First-principles data

- LaBiO2Cl2 (#99): HSE volume per atom 19 A^3/atom
- Hf3VO8 (#71): r²SCAN volume per atom 12 A^3/atom
- stannite Ag2CdGeSe4 (I-42m): r²SCAN volume per atom 26 A^3/atom
- Rb2InBiCl6 (#146): vdW-DF3-opt1 (remark: doubtful: it relaxed to a cell whose proportions differ from the given one's by over 8%) volume per atom 33 A^3/atom
- GeSSe (#65): DFT-LDA volume per atom 24 A^3/atom
- AlB2-type yttrium diboride (#191): r²SCAN volume per atom 12 A^3/atom [measured: volume = 12.12 Å³/atom (diffraction)]
- hexagonal boron nitride, under biaxial strain of -1.2% in the (0001) plane: rev-vdW-DF2 volume per atom 9 A^3/atom [measured: unstrained BN (P63/mmc): volume = 9.04 Å³/atom (diffraction)]
- antiperovskite Sr3PbO, under biaxial strain of +1% in the (110) plane: HSE volume per atom 28 A^3/atom [measured: unstrained Sr3PbO (Pm-3m): volume = 27.32 Å³/atom (diffraction)]
- LaLuSbTe (#160): optB86b-vdW volume per atom 31 A^3/atom
- Hf2ZrS4Te2 (#156), under 4 GPa pressure: DFT-LDA volume per atom 21 A^3/atom
- Al2PbBr6 (#146): PET-OMat-S+D3(BJ) (machine-learned potential) volume per atom 33 A^3/atom
- CaCu4In (F-43m), -0.75% uniaxial strain along [001]: PET-OMat-S (machine-learned potential) volume per atom 16 A^3/atom
- LaSe2 (Immm): HSE volume per atom 30 A^3/atom
- BaSrHf2O6 (#146): MS0 volume per atom 15 A^3/atom
- Ti3NbGa2N2 (#156): SevenNet-0 (machine-learned potential) volume per atom 14 A^3/atom
- cubic strontium chloride: PET-MAD-S 1.6 (machine-learned potential) volume per atom 28 A^3/atom [measured: volume = 28.23 Å³/atom (diffraction)]